Calculated properties

According to HSE06, Y3PdNiCuAl3 (space group #174) has an average volume per atom of 19.2 Å3/atom.

At the EAM (force field) level, TaCo6Ti5 (space group Cmmm) (at 10 GPa) shows an average volume per atom of 13.3 Å3/atom.

According to r²SCAN, Zr6GeSb2 (space group #189) (P-62m order with 50% unlike pairs) has an average volume per atom of 21.9 Å3/atom.

At the mBEEF level, LaCoIr (space group #74) (at 20 GPa) shows an average volume per atom of 15.2 Å3/atom.

In the lab, unstrained YSe (Fm-3m) shows a volume of 23.76 Å³/atom (diffraction). According to LAK, rock-salt YSe (space group Fm-3m) (-0.8% uniaxial strain along [001]) has an average volume per atom of 24.6 Å3/atom.

At the r²SCAN level, V2WMn2 (space group #166) (remark: doubtful: a missing or small moment may come from starting with too little spin, or none) shows an average volume per atom of 12.6 Å3/atom.

According to GGA-PBEsol, NaAgIn2Se4 (space group #39) has an average volume per atom of 28.9 Å3/atom.

At the GGA-PBEsol level, Ag2HgSiSSe3 (space group #8) shows an average volume per atom of 24.2 Å3/atom.

According to PET-OMAD-S (machine-learned potential), AuCu2GaS4 (space group #42) has an average volume per atom of 18.6 Å3/atom.

According to SevenNet-0+D3(BJ) (machine-learned potential), Bi2Si3Se9 (space group P63/m) has an average volume per atom of 29.5 Å3/atom.

According to r²SCAN, Sr3WO6 (space group Fm-3m) has an average volume per atom of 15.5 Å3/atom.

According to r²SCAN, ordered NbMo2.5W2.5 (space group #13) (+1% biaxial strain in the (001) plane) has an average volume per atom of 16.3 Å3/atom.

According to GGA-PBEsol, Ca2LuCo7P3 (space group #119) has an average volume per atom of 13.9 Å3/atom.

According to LDA, Rb2NaNF6 (space group #225) has an average volume per atom of 13.0 Å3/atom.

According to HSE06, LiNbO3-type ZnSnO3 (space group #161) (+3.6% uniaxial strain along [1-100]) has an average volume per atom of 11.4 Å3/atom.

According to HSE06, Ti7Mo (space group P4/mmm) has an average volume per atom of 17.1 Å3/atom.

According to GGA-PBEsol, ScNb4Fe5 (space group P4/mmm) (+2.4% uniaxial strain along [100]) has an average volume per atom of 14.1 Å3/atom.

According to LDA+U, Cs2AuRhF6 (space group #225) has an average volume per atom of 16.1 Å3/atom.

At the MS-PBEl level, Au6CdSb (space group #25) shows an average volume per atom of 18.3 Å3/atom.

According to GGA-PBEsol, CsAuS2 (space group #63) has an average volume per atom of 36.7 Å3/atom.

At the HSE06 level, Gd2Rh3Al (space group R-3m) shows an average volume per atom of 17.9 Å3/atom.

According to r²SCAN, IrCo5Ni (space group #65) (+3% biaxial strain in the (100) plane) (remark: doubtful) has an average volume per atom of 11.6 Å3/atom.

According to SevenNet-l3i5 (machine-learned potential), AlGa2N2P (space group Imm2) has an average volume per atom of 13.8 Å3/atom.

According to r²SCAN, La2V2C3 (space group #12) has an average volume per atom of 16.0 Å3/atom.